DFT (r2SCAN) predicts that Fe (space group Fm-3m) (remark: doubtful) has a density of states within about 0.2 eV of the Fermi level of 1.593 states/eV per atom, a mean Fermi velocity of 3.791 10⁵ m/s, a shear modulus (Hill average) of 184.3 GPa, a Young's modulus (Hill average) of 463.0 GPa, an elastic constant C11 of 457.1 GPa and an elastic constant C12 of 245.7 GPa. In experiments on Fe (bcc, Im-3m), the Young's modulus is 200 GPa (298 K). In experiments on Fe (α, Im-3m), the shear modulus is 81.4 GPa. PET-OMAD-S (machine-learned potential) predicts that cubic CaZrO3 has a volume of 13.7 Å³/atom. When CaZrO3 (Pm-3m) is measured, the volume is 12.99 Å³/atom (diffraction). DFT (PBEsol) predicts that monoclinic CdHg3Se2Te2 (space group Pm, No. 6) (-3.6% (001) biaxial strain, out-of-plane dimension fixed) has a mean distance to the nearest neighbour of 2.631 Å, a shortest distance from Te to its first shell of neighbours of 2.690 Å and a longest distance from Te to its first shell of neighbours of 2.830 Å. PW91 predicts that trigonal InGaN2 (space group P3m1, No. 156) (at 6 GPa) has a calculated smallest direct gap of 0.500 eV. Experiment gives In0.5Ga0.5N (alloy, wurtzite, P63mc) a band gap of 1.75 eV (film, 295 K, optical absorption). r²SCAN+D3(BJ)-ATM gives monoclinic TaNb3P4 (space group C2, No. 5) a volume of 15.8 Å³/atom. MACE-MPA-0 (machine-learned potential) gives CrMnO4 (space group P21/m) (+1.6% uniaxial strain along [001]) a volume of 10.6 Å³/atom. As measured, unstrained CrMnO4 (Cmcm) has a volume of 12.84 Å³/atom (298 K, diffraction). SevenNet-0 (machine-learned potential) gives orthorhombic SrCuOS (space group Pmmm, No. 47) a lowest optical phonon at the zone centre (negative if imaginary) of -98.41 cm⁻¹. hybrid DFT (HSE06) gives a 2D slab of WMoS4 (+0.75% uniaxial strain along the shortest lattice vector) a calculated band gap of 2.19 eV. PBE+D3(BJ) predicts that triclinic SiPCl (space group P1, No. 1) (remark: doubtful: it relaxed to a cell whose proportions differ from the given one's by over 8%) has a volume of 25.5 Å³/atom. TASK gives rhombohedral NaBiSe2 (space group R-3m, No. 166) a mean electron mass of 0.25 m_e. PBE0 predicts that triclinic Ti2SiGeN4O2 (space group P1, No. 1) has a calculated band gap of 4.54 eV. r²SCAN+D3(BJ) predicts that tetragonal GaN5O14 (space group I-4, No. 82) (at 3 GPa) has a calculated smallest direct gap of 2.352 eV. EAM (force field) predicts that CoCu (space group Pm-3m) (remark: without LO-TO splitting) has a top optical phonon of 260 cm-1. HSE06@PBE gives rhombohedral KO3Br (space group R3m, No. 160) (-3% (0001) biaxial strain, out-of-plane dimension fixed) a calculated band gap of 5.05 eV. PBE+D3(BJ) predicts that monoclinic HfPtS4 (space group P2/m, No. 10) (uniaxial [001] strain of -1.6%) has a longest distance from Pt to its first shell of neighbours of 2.440 Å and a mean transverse strain of 0.361 %. DFT-LDA predicts that CuAu-ordered InGaSb2 has a volume of 30.3 Å³/atom.